Simulation summary

## monoclinic Y$_{2}$TeI$_{4}$ (space group No. 11)
r2SCAN+D4 results
ρ$_{calc}$: 4.98 g/cm3
E$_{compound}$ − E$_{competing}$ phases: 61 meV/atom

## rhombohedral CaLi$_{4}$As$_{2}$ (space group No. 166)
r²SCAN results
net magnetic moment μ: 0.00 Bohr magnetons per atom

## hexagonal Ru$_{2}$La (space group No. 194)
GGA-PBEsol results
V/N: 18.3 Å³/atom
measured: Ru2La (Fd-3m): volume = 19.05 Å³/atom (diffraction)

## monoclinic BiSr$_{2}$Fr$_{2}$As (space group No. 11)
r2SCAN+rVV10 results
formation enthalpy: -0.91 eV per atom

## tetragonal UK$_{2}$S$_{4}$ (space group No. 139)
r2SCAN+rVV10 results
calculated band gap: 0.60 eV

## Li4Pt3O8 (space group P4332)
r²SCAN results
net magnetic moment μ: 0.00 Bohr magnetons per atom

## orthorhombic AlKCs$_{2}$As$_{2}$ (space group No. 71)
HSE results
calculated band gap: 1.12 eV

## Hf7Ge3O20 (space group Pban)
r²SCAN results
V/N: 10.7 Å³/atom

## triclinic TaOsLi$_{4}$O$_{7}$ (space group No. 1)
r²SCAN results
max. atomic moment: 1.26 μB
saturation magnetisation μ_0M_s: 0.00 T
energy by which FM order is favored over the best competing order: -17 meV per magnetic atom

## orthorhombic BeCuI$_{3}$ (space group No. 20)
r2SCAN+rVV10 results
V/N: 29.6 Å³/atom

## tetragonal NiRb$_{3}$O$_{2}$ (space group No. 136)
r²SCAN results
calculated minimum direct band gap: 0.84 eV

## rhombohedral MoCrO$_{3}$ (space group No. 161)
r2SCAN+U results
formation enthalpy: -2.12 eV per atom

## LiNbN2 (space group Cm)
r2SCAN+rVV10 results
net magnetic moment μ: 0.00 Bohr magnetons per atom

## Rb3FeCl5 (space group I422)
r2SCAN+U+rVV10 results
formation enthalpy: -1.92 eV per atom

## cubic OsMnVGe (space group No. 216)
r²SCAN results
max. atomic moment: 3.11 μB
saturation magnetisation μ_0M_s: 0.10 T
absolute DOS spin polarization at E$_{F}$: 16 %

## monoclinic Cu$_{2}$Li$_{2}$O$_{3}$ (space group No. 12)
r²SCAN results
ρ$_{calc}$: 4.68 g/cm3
cohesive energy: 4.06 eV per atom

## Cs2FeSbSe4 (space group P-1)
r2SCAN+rVV10 results
net magnetic moment μ: 0.00 Bohr magnetons per atom

## CsMoCl3 (space group C2/c)
r2SCAN+U results
V/N: 31.7 Å³/atom

## FeCoB (space group Ima2)
GGA-PBE results
max. atomic moment: 2.04 μB
saturation magnetisation μ_0M_s: 1.35 T
absolute DOS spin polarization at E$_{F}$: 12 %
energy by which FM order is favored over the best competing order: 80 meV per magnetic atom

## fluorite-type iron difluoride
r2SCAN+U results
max. atomic moment: 3.59 μB
saturation magnetisation μ_0M_s: 0.00 T
energy by which FM order is favored over the best competing order: -10 meV per magnetic atom
measured: FeF2 (P42/mnm): ordered moment = 4 μB (for Fe, 23 K); FeF2 (amorphous): saturation moment per atom = 1.3 μB (film, approximate; saturated at high field, below 21 K, magnetization)

## double perovskite MgBa$_{2}$TeO$_{6}$
r²SCAN results
ρ$_{calc}$: 6.44 g/cm3
E$_{compound}$ − E$_{competing}$ phases: -88 meV/atom
cohesive energy: 5.03 eV per atom

## cubic BeCu$_{2}$Sc (space group No. 225)
r²SCAN results
ρ$_{calc}$: 5.65 g/cm3
cohesive energy: 4.00 eV per atom
DOS(E$_{F}$): 0.56 per eV per atom

## Y12Ni5Cu2 (space group Imm2)
r²SCAN results
formation enthalpy: -0.21 eV per atom

## orthorhombic Pt$_{4}$Y$_{3}$Si$_{4}$ (space group No. 71)
r²SCAN results
V/N: 18.5 Å³/atom